Simulation summary

| Compound | Space group | System | Functional | Remark | Result | observed |
|---|---|---|---|---|---|---|
| LaO4P | P2_1/c | - | DFT-PBEsol | - | volume 12.7 Å³ per atom | volume 12.79 Å³/atom (diffraction) |
| vysotskite (PdS) | P42/m | - | revTPSS | - | formation energy -0.27 eV per atom | formation enthalpy -77 kJ/mol (tetragonal) |
| UB2 | P6/mmm | - | revPBE | - | lattice constant a 3.100 Å; lattice constant c 4.029 Å | a = 3.136, c = 3.988 Å (AlB2 type) |
| cubic spinel CdIn2O4 | - | r2SCAN-optimized structure | G0W0 from r2SCAN, plus r2SCAN's shift by spin-orbit coupling | - | computed band gap 2.73 eV | - |
| pyrite-type RhSe2 | - | r2SCAN-optimized structure | LAK | - | computed band gap 0.00 eV | RhSe2 (phase not stated): optical gap 0.6 eV (298 K) |
| CsCl-type IrSc | - | - | DFT-r2SCAN | - | lattice constant a 3.212 Å | a = 3.205 Å (CsCl type) |
| GeS3Sn | P2_1/c | - | r2SCAN+D4 | - | volume 25.4 Å³ per atom | volume 24.47 Å³/atom (diffraction) |
| Bi4Pb7Se13 | C2/m | - | vdW-DF-cx | - | computed least direct gap 0.47 eV | band gap 0.29 eV (monoclinic) |
| B20 CoSi | P213 | - | DFT (LDA) | - | lattice constant a 4.350 Å | a = 4.447 Å (FeSi type (B20), X-ray diffraction) |
| FeNbSb | F-43m | - | HSE06+D3 | - | elastic constant C33 409 GPa; elastic constant C44 83.2 GPa; elastic constant C66 83.2 GPa | - |
| rock salt CHf | Fm-3m | - | r2SCANh | - | bulk modulus 249 GPa | bulk modulus 242 GPa (B1 NaCl, 298 K) |
| double perovskite Ba2EuO6Sb | - | - | B3LYP | of the electrons alone, at long wavelengths | refractive index 1.97; birefringence 0.00791 | - |
| D022 Al3V | - | - | DFT-r2SCAN | - | volume 14.5 Å³ per atom | - |
| shandite Co3S2Sn2 | - | - | AM05 | - | volume 14.9 Å³ per atom | volume 15.54 Å³/atom (diffraction) |
| NASICON-type O12P3RbTi2 | - | - | PBE+D3 | - | formation energy -2.58 eV per atom | - |
| BaO9Te4 | C2/c | - | DFT-PBEsol | of the electrons alone, at long wavelengths | refractive index 2.15; birefringence 0.196 | - |